Q: What does DFT (PBE) give for PdNi3Ge2Si2 [Pm, No. 6] (ε_biax = +2% in the (001) plane)?
A: The first-shell Ge bond distance (max.) is 2.821 angstrom and the lattice strain Δd/d0 of the (001) planes is -2.345 %.

Task: estimate the DFT (r2SCAN) result for gallium(III) antimonide-I.
Answer: bulk modulus B0 52 GPa
When it is measured, the bulk modulus is 56 GPa (polycrystal, 298 K).

Task: estimate the DFT (PBE) result for Mn2PtNi9 [P4/mmm, No. 123].
Answer: ΔEf -0.09 eV atom⁻¹

Q: What does DFT (PBEsol) give for Ga2AlAs3 [P3m1] (on the lattice of Ga2AlP3) (remark: without LO-TO splitting)?
A: The highest Γ-point phonon frequency is 417 cm^-1.

Task: estimate the GW (G0W0 from PBE) result for Ru4GeSi3 [R3] (+2.4% biaxial strain in the (11-20) plane) (remark: doubtful: the step to a band edge, which was taken from another method's bands, may not hold here).
Answer: theoretical smallest direct gap 0.252 eV

Task: estimate the MEAM (force field) result for MnFe2Ni9 [Cmmm, No. 65] (under an applied pressure of 9 GPa).
Answer: mean atomic volume 10.8 A^3/atom

Task: estimate the DFT (PBE) result for MgSiN2 (magnesium silicon nitride) [P3m1, No. 156] (ε_biax = +1.5% in the (0001) plane).
Answer: E(ε) − E(0) 5.332 meV/atom and average of the two in-plane principal stresses (tension taken as positive) 5.063 GPa

Task: estimate the DFT (PBEsol) result for C15 CaPt2 [Fd-3m, No. 227] (under an applied pressure of 1.5 GPa).
Answer: DOS near EF (about ±0.2 eV) 0.706 states/eV per atom

Task: estimate the PET-OMAD-S (machine-learned potential) result for LiF (lithium fluoride) [Fm-3m, No. 225] (ε_biax = -0.5% in the (001) plane).
Answer: mean atomic volume 8.0 A^3/atom
Experiment gives unstrained LiF (Fm-3m) a volume of 8.17 Å³/atom (diffraction).

Q: What does DFT (PBEsol) give for ZrMoN2 [P-3m1]?
A: The DOS near EF (about ±0.2 eV) is 0.312 states/eV per atom and the average vF is 3.639 10⁵ m/s.

Task: estimate the DFT (PBE) result for hcp aluminium (under biaxial strain of -2.4% in the (0001) plane, other dimensions fixed).
Answer: lowest q = 0 optical phonon frequency ν_opt (minus sign if imaginary) 147.2 cm^-1

Q: What does DFT (PBEsol) give for TaVO4 [Cmmm, No. 65] (under an applied pressure of 5 GPa)?
A: The spin polarization around the Fermi energy is 87.03 % and the largest local magnetic moment (spin contribution) is 1.637 μB.

Q: What does MS2 give for ReMoO6 [P4/mmm, No. 123] (under an applied pressure of 2.5 GPa)?
A: The mean atomic volume is 13.4 A^3/atom.

Task: estimate the DFT (r2SCAN) result for niobium indium carbide MAX phase [P63/mmc, No. 194] (ε_biax = -0.75% in the (11-20) plane).
Answer: mean atomic volume 15.7 A^3/atom

Task: estimate the DFT (LDA) result for Ni3AgCu2Sn2 [Pmm2, No. 25] (remark: doubtful: it includes the strain energy of another functional's geometry).
Answer: ΔEf -0.02 eV atom⁻¹

Q: What does DFT (PBEsol) give for GaAlO3 [R3c, No. 161] (ε_biax = -1% in the (0001) plane)?
A: The theoretical smallest direct gap is 4.377 eV.
As measured, GaAlO3 (alloy, R-3c) has a band gap of 6.45 eV (film, XPS energy-loss onset).

Task: estimate the PET-MAD-S 1.6 (machine-learned potential) result for Al4SbPAs2 [Pm] (remark: without LO-TO splitting).
Answer: highest Γ-point phonon frequency 397 cm^-1

Q: What does optB88-vdW give for Pb2HfNbO6 [P4/mmm, No. 123]?
A: The DOS near EF (about ±0.2 eV) is 0.378 states/eV per atom.

Task: estimate the B3LYP result for Li2VBiO6 [R3, No. 146] (in the Li2NbBiO6 lattice).
Answer: theoretical Eg 2.75 eV

Q: What does DFT (PBE) give for Nb5N6 [P63/mcm, No. 193] (ε_biax = -1% in the (11-20) plane) (remark: doubtful)?
A: The DOS near EF (about ±0.4 eV) is 0.281 states/eV per atom.

Task: estimate the DFT (PBEsol) result for B3PAs2 [Imm2, No. 44] (ε_biax = +2.4% in the (100) plane) (remark: without LO-TO splitting).
Answer: highest Γ-point phonon frequency 725 cm^-1

Task: estimate the revPBE result for Ba2SrHf3O9 [P4/mmm, No. 123] (remark: doubtful: it includes the strain energy of another functional's geometry).
Answer: ΔEf -3.30 eV atom⁻¹

Task: estimate the MACE-MPA-0 (machine-learned potential) result for Ge5Si9 [C2, No. 5].
Answer: mean atomic volume 21.3 A^3/atom

Q: What does GW (G0W0 from PBE) give for ScGa2N3 [P3m1, No. 156]?
A: The theoretical smallest direct gap is 3.101 eV.